Simulation summary

compound & space group & case & measured & theory & result \\
\hline
MoMnBr$_{6}$ & P312 & - & - & r2SCAN+U+rVV10 & V/N 27.9 Å³ per atom \\
Ga1 Na1 Te2 & I4/mcm & - & - & HSE06 & calculated direct band gap 1.10 eV \\
SbO$_{2}$ & P4$_{2}$/mnm & - & SbO2 (Pna21): volume = 12.90 Å³/atom (diffraction) & r2SCAN & V/N 13.6 Å³ per atom \\
TlRbSe & C2/m & - & - & r2SCAN+rVV10 & net magnetic moment μ 0.00 μB/atom \\
SnTe$_{2}$ & P$\bar{3}$m1 & - & - & r2SCAN+rVV10 & net magnetic moment μ 0.00 μB/atom \\
GaZnBa & Pmma & - & - & r2SCAN & ΔH$_{f}$ -0.38 eV per atom \\
VAlLiO$_{3}$ & C2/m & - & - & r2SCAN & largest atomic magnetic moment 2.04 Bohr magnetons; magnetisation μ$_{0M}$ 0.00 T; min(E$_{non}$-FM) − E$_{FM}$ -383 meV per magnetic atom \\
He$_{2}$CoFeF$_{6}$ & P4/mmm & - & - & r2SCAN+U fit to orders, Monte Carlo & antiferromagnetic ordering temperature T_N by total-energy mapping 540 K \\
ZrNI & P21/c & - & ZrNI (FeOCl type, Pmmn): density = 5.31 g/cm³ (X-ray density, X-ray powder diffraction) & r2SCAN+rVV10 & density ρ 5.27 g/cc; cohesive energy of the solid 5.74 eV per atom \\
Ba2YInS5 & Cmc21 & - & - & PBE & net magnetic moment μ 0.00 μB/atom \\
As$_{2}$PoTe$_{2}$ & P2$_{1}$/c & - & - & r2SCAN+rVV10 & net magnetic moment μ 0.00 μB/atom \\
CrNaP$_{2}$Se$_{6}$ & C2 & - & - & r2SCAN+rVV10 & ΔH$_{f}$ -0.56 eV per atom \\
PtTl$_{2}$I$_{4}$Cl$_{2}$ & P4$_{2}$/mnm & - & - & r2SCAN+rVV10 & ΔH$_{f}$ -0.62 eV per atom \\
LaNiSb & P63/mmc & no spin & - & r2SCAN & shear elastic modulus 34 GPa; Young's modulus E 91 GPa \\
Li4Ni2Ga2Ge & P3m1 & - & - & r2SCAN & ΔH$_{f}$ -0.33 eV per atom \\
Al$_{2}$CuSc & Cmcm & - & - & r2SCAN & bulk modulus K 105 GPa \\